Compound, Space group, System, Theory, Remark, Result, experimental value
AlBN₂, P3m1, biaxially strained by -1% in the (0001) plane, r²SCAN, -, theoretical maximum gap around the Fermi energy 4.649 eV; theoretical energy of the lowest unoccupied state relative to the highest occupied state 4.649 eV, -
AlTaO4, Pbcn, -, HSEsol, -, theoretical maximum gap around the Fermi energy 4.926 eV; theoretical energy of the lowest unoccupied state relative to the highest occupied state 4.926 eV, -
ordered Hf₀.₇₅Zr₀.₂₅O₂, Pmm2, "Nb_Hf center (site 2 of 2), 1 of 6 replaced", PBEsol, -, theoretical maximum gap around the Fermi energy 3.392 eV; theoretical energy of the lowest unoccupied state relative to the highest occupied state 0.000 eV, -
ordered Sn₀.₁₂₅Si₀.₃₇₅Ge₀.₅, P1, "C_Ge center (site 1 of 4), 1 of 16 replaced", PBE0, -, theoretical maximum gap around the Fermi energy 1.157 eV; theoretical energy of the lowest unoccupied state relative to the highest occupied state 1.157 eV, -
beta-cristobalite SiO₂, I-42d, "Al_Si center, (001)-oriented, in-plane biaxial strain of +1%, 1 of 8 sites doped", LDA, -, theoretical maximum gap around the Fermi energy 5.356 eV; theoretical energy of the lowest unoccupied state relative to the highest occupied state 0.000 eV, undoped SiO2 (phase not stated): band gap 9.0 eV (300 K)
Mg3Zn2O5, Immm, "As substituting for O (site 1 of 3), 10% As", WC, -, theoretical maximum gap around the Fermi energy 0.916 eV; theoretical energy of the lowest unoccupied state relative to the highest occupied state 0.000 eV, -
InGa₃Se₂S₂, P3m1, -, PBE, -, theoretical maximum gap around the Fermi energy 0.678 eV; theoretical energy of the lowest unoccupied state relative to the highest occupied state 0.678 eV, -
ordered Ga₀.₇₅Al₀.₂₅N, P3m1, -, PBE0, -, theoretical maximum gap around the Fermi energy 4.194 eV; theoretical energy of the lowest unoccupied state relative to the highest occupied state 4.194 eV, "Ga0.75Al0.25N (alloy): optical gap 4.2 eV (film, nanostructure, 10 K, approximate absorption edge, waveguide layer in GaN quantum dot heterostructure, photoluminescence excitation)"
C, Fd-3m, "Ge_C center, 1 of 54 replaced", PBE, -, theoretical maximum gap around the Fermi energy 3.656 eV; theoretical energy of the lowest unoccupied state relative to the highest occupied state 3.656 eV, "undoped C (diamond, Fd-3m): band gap 5.3 eV (300 K)"
ordered Hf₀.₅Zr₀.₅O₂, P-42₁m, "V_Zr⁰ center, supercell size: 24 atoms", HSE06, -, theoretical maximum gap around the Fermi energy 2.474 eV; theoretical energy of the lowest unoccupied state relative to the highest occupied state 0.404 eV; total magnetic moment per cell 4 μB; maximum site-projected spin moment 1.072 μB, -
LiLaTi₂O₆, Pmm2, "Hf_Ti center, 1 of 8 replaced", LDA, -, theoretical maximum gap around the Fermi energy 2.139 eV; theoretical energy of the lowest unoccupied state relative to the highest occupied state 2.139 eV, -
wurtzite GaN, P63mc, under +2% of biaxial strain in the (0001) plane, HSE06, -, theoretical maximum gap around the Fermi energy 2.943 eV; theoretical energy of the lowest unoccupied state relative to the highest occupied state 2.943 eV, "unstrained GaN (P63mc): band gap 3.45 eV (298 K, direct)"
Pb₃ZrTi₂O₉, Pm, -, HSEsol, -, theoretical maximum gap around the Fermi energy 3.251 eV; theoretical energy of the lowest unoccupied state relative to the highest occupied state 3.251 eV, -
Ga5AlP6, P3m1, "Sn substituting for Ga (site 1 of 5), 5% Sn", PBE, doubtful, theoretical maximum gap around the Fermi energy 0.927 eV, -
Ba₂ZrSnO₆, P4/mmm, "Bi_Zr center, 1 of 4 replaced", HSE06, doubtful, theoretical maximum gap around the Fermi energy 1.313 eV; total magnetic moment per cell 0.500 μB; maximum site-projected spin moment 0.088 μB, "undoped BaZr0.5Sn0.5O3 (alloy, Pm-3m): band gap 4.2 eV (UV-vis diffuse reflectance at room temperature)"
ordered CdS₀.₂Se₀.₈, R3m, -, PBEsol, -, theoretical maximum gap around the Fermi energy 0.396 eV; theoretical energy of the lowest unoccupied state relative to the highest occupied state 0.396 eV, -